First-principles data

ZrSnSe₄ (zirconium tin selenide) [C2/m], nanosheet, layer number N = 1
functional: PBE+D3(BJ)
formation energy per atom: -0.7 eV/atom

La (lanthanum), thin (10-10)-oriented layer, ca. 10 Å thick, outermost lanthanum exchanged for yttrium
functional: DFT (PBEsol)
vacuum work function: 3.3 eV

V₂CO₂ [I-4m2]
functional: DFT-LDA
net spin moment: 0.1 μB/atom

TeSe [P3₂21], P-on-Se substitution, doped at 1 in 12, biaxially strained by +1.6% in the (0001) plane
functional: PBE+D3(BJ)
unit-cell edge length a: 4.234 angstrom
length of lattice vector c: 10.80 angstrom
average distance from the dopant site to its 2 nearest neighbors: 2.570 angstrom
volumetric strain based on volume per atom: -1.766 %

ZrMoTe₈ (zirconium molybdenum telluride) [P422], (100) slab, 6.5 Å slab
functional: DFT (PBE)
near-Fermi-level density of states (DOS, window half-width ≈ 0.2 eV): 0.779 states/eV per atom

RuCo2IrSi8 [Cmmm]
functional: revPBE
remark: doubtful: it includes the strain energy of another functional's geometry
ΔH_mix relative to RuCo₃Si₈ (Cmmm) and RuIr₃Si₈ (Cmmm): -4.008 meV/atom

CdHgZn₃S₅ (cadmium mercury zinc sulfide) [R3m], (11-20) slab, 3.9 Å slab
functional: DFT (PBEsol)
E_vac − E_CBM: 3.8 eV

D011 nickel trialuminide
functional: MACE-MPA-0 (machine-learned potential)
V/N: 15 Å³ per atom

hexagonal MnNiGe [P63/mmc], Au substituting for Ni, 25% Au
functional: DFT (PBE)
near-Fermi-level density of states (DOS, window half-width ≈ 0.4 eV): 0.609 states/eV per atom
spin polarization near the Fermi level: -14.72 %
total spin magnetic moment of the cell: 12.44 Bohr magnetons
largest on-site spin moment: 3.503 Bohr magnetons

beta-magnesium pyrophosphate [C2/m], Ge-on-P substitution, Ge doping level: 25%
functional: DFT (PBEsol)
unit-cell edge length a: 6.575 angstrom
cell parameter along the b axis: 8.302 angstrom
length of lattice vector c: 4.641 angstrom
volumetric strain based on volume per atom: 4.386 %

Zn₄Cd₄Mg₂TeS₉ [Cm], two solute atoms near each other
functional: r2SCAN meta-GGA
remark: doubtful: the cells may differ in a second way, such as a distortion that only some of them made, so their differences needn't come from the stated change
calculated max. energy gap near E_F: 1.776 eV
calculated HOMO-LUMO gap: 1.776 eV

WTi₂VO₈ (tungsten titanium vanadium oxide) [C222]
functional: DFT (PBEsol)
V/N: 11 Å³ per atom

InGaN₂ (indium gallium nitride), thin (010)-oriented layer, thickness ≈ 12 Å, indices referred to the ordered cell, Y substituted for the outermost In
functional: WC
calculated direct gap E_g,dir: 0.756 eV

β-gallium oxide
functional: RPBE
calculated direct gap E_g,dir: 2.387 eV
experiment: smallest direct gap = 4.9 eV (β, ARPES)

InAlN₂ (indium aluminum nitride) [P3m1], (11-20) slab, 5.0 Å slab
functional: HSE06@PBE
valence band maximum below the vacuum level: 6.0 eV

Sn₃Si₄ (tin silicide) [Cm], neutral missing Si atom (site 8 of 8), 42-atom cell, Si-rich growth conditions
functional: r2SCAN meta-GGA
formation energy E_f: -0.5 eV

intermetallic TiMo₂ [P2₁/m], (010) slab, 4.4 Å slab
functional: DFT (PBEsol)
near-Fermi-level density of states (DOS, window half-width ≈ 0.2 eV): 1.435 states/eV per atom

MoVW₂ScHf [Cm]
functional: r2SCAN meta-GGA
calculated density: 11.55 g cm⁻³
mean nearest-neighbour (NN) spacing: 2.792 angstrom
unit-cell edge length a: 9.174 angstrom
cell parameter along the b axis: 5.356 angstrom
length of lattice vector c: 5.261 angstrom
lattice parameter β (conventional cell): 124.8 deg

intermetallic TaNb [Cmme]
functional: DFT (PBE)
unit-cell edge length a: 3.313 angstrom
cell parameter along the b axis: 4.687 angstrom
length of lattice vector c: 9.376 angstrom
calculated density: 12.49 g cm⁻³
mean nearest-neighbour (NN) spacing: 2.868 angstrom
minimum atomic pair distance r_min: 2.865 angstrom

InGa3AlSb5 [Cm], neutral Al-on-Ga antisite (site 2 of 3), 30-atom cell, from the pure elements
functional: r2SCAN meta-GGA
remark: doubtful: it includes the strain energy of another functional's geometry
formation energy E_f: -0.1 eV

L12 NiFe₃ [Pm-3m], (111) slab, 4.1 Å slab
functional: revPBE
remark: doubtful: it includes the strain energy of another functional's geometry
surface energy: 1.8 J/m^2

sphalerite (zinc sulfide), (110) slab, 13.3 Å slab
functional: DFT (PBEsol)
E_vac − E_CBM: 3.7 eV
experiment: electron affinity = 3.8 eV ((110) face, photoemission ionisation energy minus band gap)

NiPd [R-3m], (11-20) surface, 7.9 Å film
functional: DFT-LDA
surface energy: 2.3 J/m^2

SnBiSbTe4, neutral Te-on-Bi antisite in a sheet, 28-atom cell, from the pure elements
functional: DFT-LDA
remark: doubtful: it includes the strain energy of another functional's geometry
formation energy E_f: 1.3 eV